Compound  Space group  System  measured  Theory  Result
Hg2P3Cl  No. 15  (100) surface  -  the study of adsorption in HSE06 (starting from r²SCAN+rVV10's structures)  adsorption energy E_ads of CO calculated with the HSE06 hybrid functional -0.04 eV
NiPtGe  P-62m  -  -  DFT-r2SCAN  density 13.35 g/cm^3; energy above the convex hull of competing phases 29 meV per atom; E_coh 5.08 eV/atom; total density of states (TDOS) at E_F 0.25 per eV per atom
NiThBC  No. 129  -  -  DFT-r2SCAN  average volume per atom 13 Å3/atom
CuTbS2  No. 14  -  -  DFT-r2SCAN  mean surface energy of the equilibrium morphology 0.61 J/m2; area fraction of the dominant facet family in the Wulff shape 35 %; degree of flatness of the equilibrium particle shape 1.23; particle elongation (Gibbs–Wulff construction) 1.06; degree of sphericity of the equilibrium crystal habit 0.89; formation energy of a 5 nm nanoparticle -1.524 eV/atom
GaAs with 40% AlAs, doped with 10^19 cm⁻³ Zn, grown at 650 °C with anion share 0.3  -  -  -  VASP (PBEsol with hybrid band edges)  log10 of the hole concentration in cm⁻³ 18.62; log₁₀ of the concentration of compensating charges in cm⁻³ 18.04; chemical potential excess over saturation 0.115 eV
Rh4BaLi  No. 187  -  -  DFT-r2SCAN  density 8.68 g/cm^3; energy above the convex hull of competing phases 84 meV per atom; E_coh 4.31 eV/atom; total density of states (TDOS) at E_F 0.84 per eV per atom
NiDyB4  No. 139  -  -  DFT-r2SCAN  average volume per atom 10 Å3/atom
B-type NiSi2/Si (1/3 Ge in plane 1, doping 2.5 × 10²⁰ cm⁻³)  -  -  -  DFT-PBEsol  W_sep 2.55 J/m2; depth of the electron chemical potential in the slab's own bands 0.00 eV
IrGa  P213  (100) surface  -  DFT-r2SCAN  E_surf 1.7 J/m2
OsSr2H6  No. 225  -  -  DFT-r2SCAN  ΔE_f -0.7 eV/atom
Sn2Au11Ba5Cs2  No. 166  -  -  DFT-PBE  magnetic moment 0.0 Bohr magnetons per atom
In3CsBr4  No. 59  -  -  r²SCAN+rVV10  density 4.76 g/cm^3; energy above the convex hull of competing phases 34 meV per atom; E_coh 2.88 eV/atom
OsWSiB  No. 63  -  -  DFT-r2SCAN  density 14.42 g/cm^3; energy above the convex hull of competing phases 162 meV per atom; E_coh 6.95 eV/atom; total density of states (TDOS) at E_F 0.39 per eV per atom
TaO5P  No. 85  -  TaO5P (P21/c): volume 14.08 Å³/atom (diffraction)  r²SCAN+rVV10  average volume per atom 12 Å3/atom
Cu4ZrBa  No. 191  -  -  DFT-PBE  calculated energy band gap 0.0 eV
Ga4Re  No. 229  (110) surface  -  DFT-r2SCAN  E_surf 1.1 J/m2